DFT-PBE predicts that RuP4 (C2221) has a cell volume per atom of 15.7 A^3/atom. In experiments on RuP4 (P-1), the volume is 15.44 Å³/atom (diffraction). DFT-HSE06 gives RbLu2ScO5 (P3m1) a computed energy gap of 4.60 eV. r²SCAN+U predicts that AlCrSbO6 (C2/m) (remark: the magnetic order is undecided) has a net magnetization of 0.22 μB/atom. DFT-r2SCAN gives Li2PdGe (F-43m) a cell volume per atom of 13.7 A^3/atom. DFT-r2SCAN predicts that L12 LuPt3 (Pm-3m) has a modulus of rigidity of 86 GPa and a Young modulus of 226 GPa. DFT-r2SCAN predicts that MnAl3 (Pm-3m) has a density of 3.81 g/cm³, a cohesion energy of 3.69 eV atom⁻¹ and a N(EF) of 0.406 per eV per atom. Measurements on MnAl3 (phase not stated) find a density of 3.896 g/cm³ (X-ray). a study of an altermagnet's splitting in HSE06 (with r²SCAN+U's k-mesh correction) gives adamite-type cobalt hydroxyphosphate (remark: from a coarse k-mesh) a HSE06-calculated average altermagnetic (AM) splitting of opposite-spin bands of 0.007 eV. r²SCAN+rVV10 gives Ca3SiH2 (Cmcm) an E_form of -0.60 eV atom⁻¹. DFT-HSE06 predicts that KAgBr3 (C2/m) has a computed energy gap of 0.00 eV. DFT-r2SCAN predicts that TaNiIr2 (Ama2) has an E_form of -0.58 eV atom⁻¹. DFT-r2SCAN gives defect pyrochlore TlTaO3 an E_form of -2.48 eV atom⁻¹. DFT-r2SCAN predicts that Cs2RbAu3 (Immm) has a net magnetization of 0.00 μB/atom. DFT-r2SCAN predicts that NaInF4 (I41/amd) has a cell volume per atom of 12.0 A^3/atom. DFT-r2SCAN gives NaCaAl4 (R3m) an E_form of -0.17 eV atom⁻¹. DFT-PBE predicts that CsAg (P4_2/nnm) has a density of 3.15 g/cm³, a formation energy with respect to competing phases of 184 meV per atom, a cohesion energy of 1.44 eV atom⁻¹ and a N(EF) of 0.09 per eV per atom. r²SCAN+D4 predicts that CNSCl (P2_1) has a net magnetization of 0.00 μB/atom. an optimally tuned hybrid (PBE-based, with a spin-orbit correction) predicts that cadmium sulfate (CdSO4) (P6_222) has a computed smallest vertical gap minus fundamental gap at the optimally tuned hybrid level of 0.00 eV. DFT-r2SCAN predicts that ScRuZn2 (Fm-3m) has a density of 7.61 g/cm³, a cohesion energy of 3.59 eV atom⁻¹ and a N(EF) of 1.04 per eV per atom. r²SCAN+rVV10 predicts that K3Zn8Sb6As2 (I4/mmm) has a cell volume per atom of 24.9 A^3/atom. DFT-r2SCAN predicts that Cs2As4O7 (C2) has a density of 4.08 g/cm³ and a formation energy with respect to competing phases of 30 meV per atom. r²SCAN+U fit to orders, Monte Carlo predicts that FeF3 (P6322) (transition: Néel) has a Néel temperature from energy mapping of 325 K. Experiment gives FeF3 (R-3c) a Néel temperature of 362 K (single crystal, approximate; canted antiferromagnet). PBEsol+U+V (U and V by linear response) predicts that MnHf(BO3)2 (R-3) has an Eg (PBEsol+U+V) of 4.87 eV. r²SCAN+rVV10 gives Tl4TeO5 (I4/m) a density of 9.51 g/cm³, a formation energy with respect to competing phases of -4 meV per atom and a cohesion energy of 3.60 eV atom⁻¹. r²SCAN+rVV10 gives K2MgHgCl6 (Fm-3m) an E_form of -1.81 eV atom⁻¹.